First-principles data

TaNbCN in P3m1 (1 + 1 superlattice) was studied in PET-MAD-S 1.6 (machine-learned potential), where its bulk modulus equals 259 GPa.
Within DFT (PBEsol), BaFCl in P4/nmm is found to have a static dielectric constant of 8.9.
Sb4S2TeSeI4 in Pm (2 + 2 superlattice) was studied in PET-MAD-S 1.6+D3(BJ) (machine-learned potential), where its formation energy equals -0.48 eV/atom.
A sheet of Bi2S3 was studied in HSE06@PBE, where its electron affinity equals 5.07 eV.
As measured, WS2 (P63/mmc) has a volume of 17.68 Å³/atom (diffraction). WS2 in P63/mmc was studied in GFN1-xTB (tight binding), where its volume equals 17.1 Å³/atom.
Within HSE06 hybrid DFT, a sheet of InSe (two layers, parallel, Se over a hollow) is found to have an electron affinity of 4.27 eV.
A 2D sheet of YCl (two layers, turned 180°, Cl over Y) was studied in r2SCAN meta-GGA, where its work function equals 4.81 eV.
A 2D sheet of PbSe (two layers, turned 180°, Pb over a hollow) was studied in rVV10 (remark: doubtful), where its ionization energy equals 6.11 eV.